In experiments on CdV2O4 (Fd-3m), the volume is 11.74 Å³/atom (diffraction). Within DFT-HSE06, CdV2O4 (space group I41/a) is found to have an atomic volume of 11.7 Å³/atom. Be2Sc (space group Fd-3m) was studied in DFT-r2SCAN, where its B0 equals 93 GPa. Within DFT-r2SCAN, In3Pu (space group Pm-3m) is found to have a magnetic moment of 0.00 μB/atom. V2O5P (space group P-1) was studied in r2SCAN+rVV10, where its heat of formation equals -2.52 eV/atom. In experiments on NiCrAs (P-62m), the volume is 13.09 Å³/atom (diffraction). NiCrAs (space group P-62m) (NM calculation) was studied in DFT-PBE, where its atomic volume equals 12.6 Å³/atom. Within DFT-r2SCAN, BaInSn (space group P63/mmc) is found to have a calculated density of 5.87 g/cm3, a cohesive energy Ec of 3.27 eV/atom and an electronic DOS g(EF) of 0.21 per eV per atom. In the lab, MnLiO2 (orthorhombic, Pmmn) shows a density of 4.2 g/cm³. Within r2SCAN+U, MnLiO2 (space group P21/c) is found to have a calculated density of 4.25 g/cm3. Within DFT-r2SCAN, Zn3LiBO5 (space group C2221) is found to have a calculated density of 4.92 g/cm3 and a cohesive energy Ec of 4.60 eV/atom.